DFT results

Q: What does DFT (r2SCAN) give for Ti7MnFe16Si8 (R3m)?
A: The rigidity modulus is 161 GPa and the elastic modulus is 397 GPa.

Task: estimate the r2SCAN+rVV10 result for the (01-13) surface of Cs8Rb9O4 (P-3).
Answer: specific surface energy 0.14 J/m^2

Task: estimate the DFT (r2SCAN) result for Ga5ZnGe2N8 (P-42m).
Answer: K_0 174 GPa

Task: estimate the r2SCAN+U result for V2TiO6 (P2_1).
Answer: atomic volume 10.1 Å3/atom

Task: estimate the r2SCAN+U result for TiYO3 (P2_1).
Answer: E_form -3.52 eV atom⁻¹

Task: estimate the DFT (r2SCAN) result for SnGeTe2 (Cm) (temperature: 300).
Answer: r2SCAN Boltzmann-transport lattice thermal conductivity κ_l along the best-conducting direction at 300 K 1.91 W m⁻¹ K⁻¹, directionally averaged lattice thermal conductivity κ_l at 300 K for a monoisotopic composition (Peierls–Boltzmann equation, r2SCAN) 1.62 W m⁻¹ K⁻¹, r2SCAN BTE 4ph share of heat-carrying phonon scattering at T = 300 K 14.4 %, κ-weighted median phonon MFP (r2SCAN, BTE, 300 K) 10.6 nm, lattice thermal conductivity κ_a at 300 K from r2SCAN BTE calculations 1.08 W m⁻¹ K⁻¹ and κ_L along b at 300 K (r2SCAN, phonon BTE) 1.91 W m⁻¹ K⁻¹

Task: estimate the DFT (r2SCAN) result for Zr12Mg3N16 (Im-3m).
Answer: E_form -1.80 eV atom⁻¹

Q: What does DFT (r2SCAN) give for AlSrSi (P-6m2)?
A: The computed band-gap energy is 0.00 eV.
In the lab, AlSrSi (phase not stated) shows a band gap of 0 eV (a metal, no gap).

Q: What does DFT (PBEsol) give for BeIr3MoSi2 (Pnma)?
A: The atomic volume is 12.7 Å3/atom.

Task: estimate the DFT (r2SCAN) result for Pd5ZrSi (P4/mmm).
Answer: atomic volume 15.7 Å3/atom

Task: estimate the DFT (r2SCAN) result for MnCoSi4 (Cmce).
Answer: computed band-gap energy 0.76 eV

Task: estimate the r2SCAN+rVV10 result for tin(II) sulfide (SnS) (Ama2).
Answer: K_0 25 GPa
Experiment gives SnS (Pnma) a bulk modulus of 36.6 GPa (synchrotron powder XRD under pressure).

Q: What does r2SCAN+rVV10 give for InSb3O6 (P2_1)?
A: The E_form is -1.48 eV atom⁻¹.

Q: What does DFT (r2SCAN) give for the (116) surface plane of Al3Co2Mn5V2 (I4mm)?
A: The specific surface energy is 2.17 J/m^2.

Q: What does DFT (r2SCAN) give for Be3Ru (Pnma)?
A: The theoretical density is 5.90 g cm⁻³, the formation energy ΔE_cp relative to the most competing phases is 56 meV per atom and the atomization energy per atom is 4.77 eV atom⁻¹.

Q: What does DD-RSH-CAM with spin-orbit coupling give for CsNaCaI3Br (Pnma)?
A: The computed band-gap energy is 5.67 eV.